Crystal & Symmetry & Case & Functional & Remark & Result & experiment \\
\hline
Ba2La2O5 & P4/mmm & on the lattice of Ba2Y2O5 & DFT (PBEsol) & doubtful & reciprocal of the direction-averaged inverse hole effective mass 1.113 m0 & - \\
La$_{4}$Ti$_{3}$O$_{12}$ & R$\bar{3}$, no. 148 & sheared by +5.4% between the [11$\bar{2}$0] and [1$\bar{1}$00] axes & r2SCAN meta-GGA & - & reciprocal of the direction-averaged inverse hole effective mass 1.285 m0; strain energy 10.62 meV atom⁻¹; shearing stress (τ) 5.121 GPa & - \\
lutetium sulfide & R$\bar{3}$m, no. 166 & (0001) in-plane biaxial strain of +2% & r2SCAN+rVV10 & - & reciprocal of the direction-averaged inverse hole effective mass 0.859 m0 & - \\
RbKZnSe & F$\bar{4}$3m, no. 216 & - & AM05 & - & reciprocal of the direction-averaged inverse hole effective mass 0.589 m0; polycrystalline shear modulus in the Voigt-Reuss-Hill approximation 8.52 GPa; VRH Young's modulus 22.73 GPa; elastic modulus C$_{11}$ 27.74 GPa; elastic modulus C$_{44}$ 14.84 GPa & - \\
HfTiSi$_{2}$C$_{4}$ & P3m1, no. 156 & - & r2SCAN-L & - & reciprocal of the direction-averaged inverse hole effective mass 1.379 m0; median optical excitation energy 3.846 eV & - \\
C$_{3}$H$_{5}$N$_{3}$O$_{8}$ & Cmc2$_{1}$, no. 36 & at 4 GPa & HSE06+D3(BJ) & doubtful & reciprocal of the direction-averaged inverse hole effective mass 4.300 m0 & - \\
YbH4As2 & I41/amd & - & r2SCAN meta-GGA & 4f levels left out & reciprocal of the direction-averaged inverse hole effective mass 0.595 m0 & - \\
SrBa$_{2}$As$_{2}$ & P$\bar{3}$m1, no. 164 & - & DFT (PBEsol) & doubtful: the gap is so narrow that the bands may be inverted & reciprocal of the direction-averaged inverse hole effective mass 0.275 m0 & - \\
alpha-germanium monosulfide & - & sheared by +3.6% between the [100] and [010] axes & optB88-vdW & - & reciprocal of the direction-averaged inverse hole effective mass 1.065 m0 & unstrained GeS (orthorhombic layered, Pnma): hole mass 1.59 m_e (along b, 77 K, ARPES) \\
AlIn3Ga4As6Sb2 & Pm & - & MGGAC & - & reciprocal of the direction-averaged inverse hole effective mass 0.203 m0 & - \\
Al4SnSiTe2 & I-4 & on the lattice of Al4SnSiSe2 & mBEEF & - & reciprocal of the direction-averaged inverse hole effective mass 0.273 m0 & - \\
Ba$_{2}$Au$_{2}$Te$_{2}$Se & C2/m, no. 12 & - & DFT (PBEsol) & - & reciprocal of the direction-averaged inverse hole effective mass 0.135 m0 & - \\